Calculated properties

1. TiV3Co4Si4 (Pm): PET-OMat-S (machine-learned potential) (remark: without LO-TO splitting) highest-frequency Γ mode without LO–TO splitting 453 1/cm
2. Bi2Ga4Se6Te3, sheet: GGA-PBE calculated E_gap 0.00 eV
3. CHfN2Ti2 (P3m1, trigonal), +3% uniaxial strain along [0001]: GGA-PBEsol density of states within about 0.4 eV of the Fermi energy 0.350 states/eV per atom
4. ordered Mg0.25Zn0.75Te (Amm2, orthorhombic), +1.5% biaxial strain in the (001) plane, other dimensions held: HSE06 hybrid DFT calculated E_gap 2.00 eV; vs experiment: unstrained Mg0.25Zn0.75Te (alloy, F-43m): band gap = 2.4 eV (UV-vis-NIR transmittance)
5. AuGeSc (P63mc, hexagonal): PET-OMAD-S (machine-learned potential) volume per atom 18.2 Å³/atom; vs experiment: volume = 18.34 Å³/atom (diffraction)
6. antiperovskite Cr3NPt, no spin: rSCAN density of states within about 0.4 eV of the Fermi energy 1.262 states/eV per atom
7. LiAlO2 (R-3m): PBEsol+D3 calculated E_gap 3.86 eV
8. P4Ta (P4/mmm, tetragonal): DFT-LDA calculated E_gap 0.00 eV
9. HgY (Pm-3m, cubic): GGA-PBE density of states within about 0.2 eV of the Fermi energy 1.052 states/eV per atom, average Fermi velocity 3.592 10⁵ m/s, polycrystalline shear modulus in the Voigt-Reuss-Hill approximation 27.32 GPa, E_Hill 71.83 GPa, second-order elastic constant C11 88.83 GPa, second-order elastic constant C12 52.57 GPa
10. TiO2-II (Pbcn), -0.8% uniaxial strain along [001]: GGA-PBEsol (remark: without LO-TO splitting) highest-frequency Γ mode without LO–TO splitting 806 1/cm; vs experiment: unstrained TiO2 (rutile, P42/mnm): highest zone-centre phonon = 826 cm⁻¹ (B2g, highest Raman-active mode)
11. ThCr2Si2-type LaCo2P2 (I4/mmm), +3% biaxial strain in the (110) plane: GGA-PBEsol density of states within about 0.2 eV of the Fermi energy 0.798 states/eV per atom, average in-plane stress (σ_xx + σ_yy)/2 (tensile > 0) 5.977 GPa
12. CdMnS2 (R-3m): MACE-MPA-0 (machine-learned potential) bulk elastic modulus 73 GPa
13. HfTi2 (C2/m), -2.4% uniaxial strain along [001]: GGA-PBE density of states within about 0.2 eV of the Fermi energy 1.132 states/eV per atom, strain energy per atom 4.339 meV/atom, axial stress under uniaxial loading (tensile positive) -2.749 GPa
14. B6Co20FeRe2 (Fm-3m, cubic): GGA-PBE magnetic moment 0.68 μB/atom
15. Mn3Te4Zn (P-3m1, trigonal): DFT-LDA density of states within about 0.2 eV of the Fermi energy 0.748 states/eV per atom, electron spin polarization in an energy window around E_F -17.73 %, highest spin moment of any atom 3.679 μ_B
16. rutile GeO2, +1% biaxial strain in the (100) plane: revPBE+D3(BJ) strain energy per atom 2.111 meV/atom, average in-plane stress (σ_xx + σ_yy)/2 (tensile > 0) 3.640 GPa
17. Ge4O16Si2SnZr (Cm, monoclinic): r2SCAN meta-GGA direction-averaged hole mass m_h (harmonic mean) 1.483 m_0
18. Li8S3O (Pm-3m): MACE-MPA-0 (machine-learned potential) volume per atom 13.6 Å³/atom
19. CoH2Sc (Pmmm, orthorhombic): PET-OMat-S (machine-learned potential) polycrystalline shear modulus in the Voigt-Reuss-Hill approximation 23.08 GPa, E_Hill 64.70 GPa, Voigt-Reuss-Hill Poisson ratio ν_VRH 0.402, polycrystalline longitudinal elastic wave velocity v_l 5.476 km/s, transverse sound velocity v_t of the polycrystalline aggregate 2.218 km/s, Debye temperature from elastic constants 354.6 K
20. Fe7Mn (Cmmm, orthorhombic): GGA-PBEsol distance from Mn to its farthest first-shell neighbor 2.408 Å
21. ZrNb2Co9 (I4/mmm): GGA-PBE volume per atom 12.6 Å³/atom
22. AlCN4Ti4 (R3m, rhombohedral): PET-OMat-S (machine-learned potential) (remark: without LO-TO splitting) highest-frequency Γ mode without LO–TO splitting 745 1/cm
23. FNbS2 (Amm2, orthorhombic): GGA-PBEsol mass density 3.070 g cm⁻³, nearest-neighbor distance averaged over all atoms 2.142 Å, cell length a 4.086 Å, lattice parameter b 9.410 Å, unit-cell parameter c 9.905 Å, mean distance d_avg of the 2 nearest atoms from the S site 2.355 Å
24. ordered Hf0.25Zr0.25Ti0.5GeSi (C222, orthorhombic): r2SCAN meta-GGA distance from Ti to its farthest first-shell neighbor 2.962 Å